compound	space group	system	theory	remark	highest phonon wavenumber at q = 0 (without LO–TO splitting) [cm⁻¹]	measured
cubic lanthanum aluminate	-	+2% biaxial strain parallel to (001)	PET-MAD-S 1.6 (machine-learned potential)	without LO-TO splitting	692	-
chalcopyrite silver aluminum selenide	I-42d, #122	-4.5% biaxial strain parallel to (100)	r2SCAN	without LO-TO splitting	379	-
YAlInN₃	P3m1, #156	-	PET-MAD-S 1.6 (machine-learned potential)	without LO-TO splitting	664	-
BC8 silicon	-	-	SCC-DFTB (tight binding)	without LO-TO splitting	468	Si (diamond cubic, Fd-3m): highest zone-centre phonon 520 cm⁻¹ (single crystal, micro-Raman)
HgCdSeTe	P4/mmm, #123	-	LDA	without LO-TO splitting	155	-
WSeTe	-	2D form	PET-OMAD-S (machine-learned potential)	without LO-TO splitting	282	-
ordered Mg₀.₅Zn₀.₅O	Pmma, #51	-1% biaxial strain parallel to (100)	PBE+D3(BJ)	without LO-TO splitting	575	-
ThGd	Pm-3m, #221	-	PBEsol	not the ground state; without LO-TO splitting	98	-
Nb2W2CN3	Cmmm	-	PET-MAD-S 1.6 (machine-learned potential)	without LO-TO splitting	734	-
SnHgZnTe₃	Cm, #8	-	MACE-MPA-0+D3(BJ) (machine-learned potential)	without LO-TO splitting	176	-
ZrAsBr	-	2D form, biaxially strained in plane by +4%	PET-MAD-S 1.6 (machine-learned potential)	without LO-TO splitting	233	-
titanium monosilicide	Cmmm, #65	strained +3.38% in shear between [010] and [001]	LDA	without LO-TO splitting	372	-
zirconium dialuminide	Fd-3m, #227	-	PBE	doubtful: differences from other cells or methods may come from unequal k-meshes, smearings or other settings; without LO-TO splitting	467	-
KBe2BO3F2	R32	-	PBEsol	without LO-TO splitting	1298	-
Cs2NaInCl6	Fm-3m	+0.8% biaxial strain in the (001) plane	PBEsol	without LO-TO splitting	282	unstrained Cs2NaInCl6 (Fm-3m): highest zone-centre phonon 294.6 cm⁻¹ (single crystal, Raman spectroscopy)
hcp copper	-	[11-20] axis strained uniaxially by +3%	GFN1-xTB (tight binding)	without LO-TO splitting	150	-